DFT results

TaNaN₂ (R-3m, no. 166) was studied in PBEsol, where its volume per atom equals 12 Å3/atom. Within r²SCAN, β′-AgMg (+4.5% biaxial strain in the (001) plane) (remark: doubtful: the k-mesh, or the interpolation on it, may be too coarse) is found to have a volume per atom of 19 Å3/atom. Experimentally, unstrained AgMg (Pm-3m) has a volume of 17.64 Å³/atom (diffraction). aluminium (-1% biaxial strain in the (110) plane) was studied in PBE+D3(BJ) (remark: doubtful: the k-mesh, or the interpolation on it, may be too coarse), where its volume per atom equals 16 Å3/atom. When unstrained Al (Fm-3m) is measured, the volume is 16.60 Å³/atom (diffraction). GaBP₂ (P-4m2, no. 115) (-0.5% biaxial strain in the (001) plane) was studied in PBEsol, where its volume per atom equals 15 Å3/atom. beta′-AgCd was studied in PBE, where its volume per atom equals 19 Å3/atom. As measured, it has a volume of 18.46 Å³/atom (diffraction). Within r²SCAN, CaZn2P2 (P-3m1) is found to have a volume per atom of 19 Å3/atom. When it is measured, the volume is 19.31 Å³/atom (diffraction). PtBe₅ (F-43m, no. 216) was studied in PBEsol, where its volume per atom equals 9 Å3/atom. Within PET-OMAD-S (machine-learned potential), ordered In₀.₅Al₀.₅P₀.₅As₀.₅ (Pmm2, no. 25) (-1.5% biaxial strain in the (001) plane) is found to have a volume per atom of 24 Å3/atom. Within PET-OMat-S (machine-learned potential), B2 cobalt monoaluminide (Pm-3m, no. 221) is found to have a volume per atom of 12 Å3/atom. Within GFN1-xTB (tight binding), ordered In₀.₂₅Al₀.₇₅P (P-43m, no. 215) is found to have a volume per atom of 23 Å3/atom. Within PBEsol, B2 RuGa (Pm-3m) is found to have a volume per atom of 13 Å3/atom. As measured, it has a volume of 13.64 Å³/atom (diffraction). ordered Ba₀.₅Ca₀.₅S (P4/mmm, no. 123) was studied in PBE, where its volume per atom equals 29 Å3/atom. rubidium azide (P4/mmm, no. 123) (+1.5% biaxial strain in the (100) plane) was studied in r²SCAN, where its volume per atom equals 20 Å3/atom. 1T-stannic sulfide (+1% biaxial strain in the (0001) plane) was studied in PET-MAD-S 1.6+D3(BJ) (machine-learned potential), where its volume per atom equals 23 Å3/atom. Within PET-OMAD-S (machine-learned potential), Mg₃NF₃ (Pm-3m, no. 221) (+2.4% biaxial strain in the (111) plane) is found to have a volume per atom of 11 Å3/atom. As measured, unstrained Mg3NF3 (Pm-3m) has a volume of 10.71 Å³/atom (diffraction). ZrNbN (P3m1) was studied in PBEsol, where its volume per atom equals 15 Å3/atom. Within r²SCAN, C15 Al₂Lu is found to have a volume per atom of 19 Å3/atom. cubic lead difluoride was studied in PET-OMAD-S (machine-learned potential), where its volume per atom equals 17 Å3/atom. When it is measured, the volume is 17.46 Å³/atom (diffraction). carborundum (P3m1, no. 156) (at 5 GPa) was studied in PET-MAD-S 1.6 (machine-learned potential), where its volume per atom equals 10 Å3/atom. Experiment gives SiC (R3m) at ambient pressure a volume of 10.33 Å³/atom (diffraction). Within r²SCAN, Ba₂AsCl (R-3m, no. 166) is found to have a volume per atom of 37 Å3/atom. CuScS₂ (P3m1, no. 156) was studied in LDA, where its volume per atom equals 17 Å3/atom. Experiment gives it a volume of 18.40 Å³/atom (diffraction). Within PBEsol, SnSr₃Te₄ (Pm-3m, no. 221) is found to have a volume per atom of 35 Å3/atom. hexagonal close-packed elemental sodium was studied in PBE, where its volume per atom equals 36 Å3/atom. As measured, it has a volume of 37.81 Å³/atom (5 K, diffraction). GaScYN₃ (P3m1, no. 156) was studied in LDA, where its volume per atom equals 11 Å3/atom. Within EAM (force field), Cu (Fm-3m) (at 4 GPa) is found to have a volume per atom of 11 Å3/atom. Experiment gives Cu (Fm-3m) at ambient pressure a volume of 11.81 Å³/atom (diffraction). ordered Zn₀.₅Hg₀.₅Te (P-4m2, no. 115) was studied in PBEsol, where its volume per atom equals 31 Å3/atom. rock salt lead monoselenide (Fm-3m, no. 225) was studied in PBE, where its volume per atom equals 30 Å3/atom. When it is measured, the volume is 28.45 Å³/atom (120 K, diffraction). Within PBEsol, B1 rubidium bromide is found to have a volume per atom of 40 Å3/atom. Experimentally, it has a volume of 40.65 Å³/atom (diffraction). inverse perovskite InTi₃C was studied in PBEsol+SOC, where its volume per atom equals 15 Å3/atom. B2 RuTi (Pm-3m, no. 221) (+2% biaxial strain in the (110) plane) was studied in PBE, where its volume per atom equals 15 Å3/atom. Experimentally, unstrained RuTi (Pm-3m) has a volume of 14.42 Å³/atom (diffraction). Within MEAM (force field), B2 YMg is found to have a volume per atom of 27 Å3/atom. In experiments on it, the volume is 27.20 Å³/atom (diffraction). Within PBEsol, alpha-GeTe (R3m) (+2.4% biaxial strain in the (0001) plane) is found to have a volume per atom of 27 Å3/atom. In the lab, unstrained GeTe (Fm-3m) shows a volume of 27.16 Å³/atom (diffraction).